Calculated properties

r2SCAN+rVV10 run on half-Heusler ScNiBi (space group F-43m) finished: electrons' distance to the next band at their edge = 1.54 eV, holes' least distance to the next band, among the states near their edge = 0.00 eV, hole mass in the lightest direction = 0.38 mₑ, hole mass in the heaviest direction = 0.38 mₑ, distance from the holes' edge to the other spin's = 0.00 eV, holes' distance to the next band at their edge = 0.00 eV
DFT (r2SCAN) run on TiWN2 (space group Pnma) finished: formation energy = -1.02 eV per atom
r2SCAN+rVV10 run on NaCl-type CdTe (311) surface (remark: perhaps lowered by a distortion) finished: surface energy = 0.39 J/m²
r2SCAN+rVV10 run on AlAsO4 (space group I-4) finished: formation energy = -2.18 eV per atom; vs expt.: AlAsO4 (P3121): formation enthalpy = -1431.1 kJ/mol (298.15 K)
hybrid DFT (HSE06) run on beta-Ga2O3 finished: magnetic moment = 0.00 μB per atom
the study of adsorption in HSE06 (starting from r2SCAN's structures) run on Pd5Se (space group C2/m), (111) surface (remark: on one of two sides that nearly tie) finished: adsorption energy of CH3 by HSE06 = 0.60 eV, adsorption energy of C less that of CH3 by HSE06 = 1.02 eV
the study of doping limits (r2SCAN+rVV10, against HSE06's band edges) run on ordered AgGa0.5Al0.5S2 (space group I-4) finished: n-type doping limit below the conduction-band bottom = 0.97 eV, p-type doping limit above the valence-band top = -0.04 eV
DD-r2SCANH with spin-orbit coupling run on Pb6GeO8 (space group F-43m) finished: excess of the least direct gap over the band gap by DD-r2SCANH = 0.16 eV
r2SCAN+rVV10 run on Cd3O2Cl2 (space group P2_1/c) finished: shear modulus = 22 GPa, Young's modulus = 61 GPa
hybrid DFT (HSE06) run on NaSn(HPO4)F (space group Pnma) finished: calculated band gap = 4.53 eV
DFT (r2SCAN) run on KMg2Cd2As3 (0001) surface (space group R-3m) (remark: on (0001), N next to K, H to As and K) finished: barrier to splitting adsorbed NH3 in r2SCAN = 1.83 eV, barrier to splitting gaseous NH3 in r2SCAN = 1.21 eV, transition-state energy for splitting NH3 in r2SCAN = 1.206 eV
DFT (r2SCAN) run on Be (0001) surface (space group P6_3/mmc) (remark: on (0001)) finished: barrier to splitting adsorbed H2O in r2SCAN = 0.84 eV, barrier to splitting gaseous H2O in r2SCAN = 0.67 eV, energy of H2O's fragments side by side in r2SCAN = -0.27 eV, transition-state energy for splitting H2O in r2SCAN = 0.667 eV
DFT (r2SCAN) run on K2SrTa2O7 (space group I4/mmm) finished: volume = 14.4 Å³ per atom; vs expt.: volume = 14.42 Å³/atom (diffraction)
r2SCANh run on CuGeAsTe (space group Pca21) finished: volume = 24.1 Å³ per atom
DFT (r2SCAN) run on ScAlB3 (space group R-3m) finished: density = 3.39 g/cm³, energy above competing phases = 70 meV/atom, cohesive energy = 5.79 eV/atom, states at Fermi level = 0.21 per eV per atom
HSEsol run on alpha-RbN3 finished: magnetic moment = 0.00 μB per atom